- Sr2Ni3 (P-3m1): MS-B86bl mean atomic volume 25.4 Å3/atom
- tetragonal Zr2VW3 (P4/mmm): HSE06 mean atomic volume 17.2 Å3/atom
- trigonal Ba3SrTaNbO9 (P3m1): HSE06 mean atomic volume 15.6 Å3/atom
- rhombohedral bismuth, ε_[11-20] = +1.5%, uniaxial: PBEsol mean atomic volume 34.6 Å3/atom; vs expt.: unstrained Bi (R-3m): volume 35.39 Å³/atom (diffraction)
- orthorhombic W2Ti (Cmcm): r2SCAN mean atomic volume 15.9 Å3/atom
- HfZr2STe5 (Cm), +1% biaxial strain in the (001) plane: r2SCAN+D3(BJ) mean atomic volume 30.1 Å3/atom
- hexagonal zinc sulphide (P63mc), at 5 GPa: Stillinger-Weber (force field) mean atomic volume 18.9 Å3/atom; vs expt.: ZnS (16-layer polytype, P63mc) at ambient pressure: volume 19.78 Å³/atom (diffraction)
- HgGaSe2 (I4/mcm), at 8 GPa: r2SCAN mean atomic volume 21.0 Å3/atom
- orthorhombic Mo3VS8 (Pmm2): r2SCAN+rVV10 mean atomic volume 17.8 Å3/atom
- hexagonal CaAgAs (P-6m2): SCAN+rVV10 mean atomic volume 22.5 Å3/atom; vs expt.: CaAgAs (P-62m): volume 21.32 Å³/atom (diffraction)
- α-silver gallium oxide (R-3m): LAK mean atomic volume 12.6 Å3/atom; vs expt.: AgGaO2 (Pna21): volume 13.59 Å³/atom (293 K, diffraction)
- orthorhombic InAl5NAs5 (Pmm2): PBEsol mean atomic volume 21.2 Å3/atom
- Ba2Au4InSi3 (P-4m2): PET-OMat-S (machine-learned potential) mean atomic volume 23.0 Å3/atom
- rhombohedral ZrTiSe2H2Br2 (R3m): r2SCAN+D3(BJ) mean atomic volume 17.9 Å3/atom
- rhombohedral MgSc2SiSe6 (R-3): SevenNet-0 (machine-learned potential) mean atomic volume 23.0 Å3/atom
- orthorhombic ordered Si0.75Ge0.25C (Amm2): vdW-DF3-opt2 mean atomic volume 11.3 Å3/atom